First-principles data

With AM05, we obtain for CsCl-type PdLu in Pm3̄m, #221 a ΔHf of -0.9 eV atom⁻¹. Calculations on IrEuGe₃ in I4mm, #107 with DFT-PBE yield an a-axis length of 4.456 Å and a unit-cell parameter c of 10.139 Å. In the lab, IrEuGe3 (I4mm) shows a = 4.43, c = 10.041 Å (tetragonal BaNiSn3-type, powder XRD). Calculations on SnF4 in I4/mmm with DFT-PBEsol yield an a-axis length of 4.106 Å and a unit-cell parameter c of 8.186 Å. Measurements on it find a = 4.048, c = 7.93 Å (SnF4 type). With HSE06+D3, we obtain for yellow-phase caesium lead iodide a computed band gap Eg of 3.2 eV. With r²SCAN+rVV10, we obtain for PbFeO(BO3) in Pnma a volume per atom of 12 Å^3/atom. In the lab, it shows a volume of 12.39 Å³/atom (293 K, diffraction). Calculations on AlB2-type manganese diboride with DFT (r2SCAN) yield a volume per atom of 8 Å^3/atom. As measured, it has a volume of 7.93 Å³/atom (diffraction). Calculations on huntite-type gadolinium iron borate with vdW-DF-cx, Reuss's bound, as under hydrostatic pressure yield a bulk modulus K of 159 GPa. Calculations on AgNbO3 in Pbcm with BEEF-vdW yield a ΔHf of -1.9 eV atom⁻¹. Calculations on α-zirconium tungstate with revPBE yield a volume per atom of 19 Å^3/atom. Measurements on ZrW2O8 (P213) find a volume of 17.44 Å³/atom (diffraction). With r²SCAN+D3, we obtain for B1 barium selenide an a-axis length of 6.611 Å. Measurements on it find a = 6.59 Å (powder, X-ray diffraction). Calculations on AgLaSb₂ in P4/nmm, #129 with MS2 yield a ΔHf of -0.8 eV atom⁻¹. With OFR2, we obtain for tetragonal AGS a bulk modulus K of 73 GPa. In experiments on it, the bulk modulus is 67 GPa (chalcopyrite). With DFT (r2SCAN), we obtain for alpha-strontium orthophosphate an elastic stiffness constant C33 of 201 GPa, an elastic stiffness constant C44 of 47.2 GPa and an elastic stiffness constant C66 of 46.5 GPa. Calculations on CaFeSi2O6 in C2/c with revTPSS yield a volume per atom of 11 Å^3/atom. In the lab, it shows a volume of 11.25 Å³/atom (diffraction). With revPBE+D3, we obtain for V₂FeO₄ in Fd3̄m, #227 (remark: D3 may have made this false) a spin moment per Fe atom of 3.10 μB and a spin moment per V atom of 1.48 μB. Measurements on it find an ordered moment of 0.85 μB (spinel, for V). With RPBE, we obtain for NiLu in Pnma, #62 a ΔHf of -0.5 eV atom⁻¹. As measured, NiLu (Pnma) has a formation enthalpy of -95 kJ/mol (give or take 0.023, by high-temperature direct synthesis calorimetry).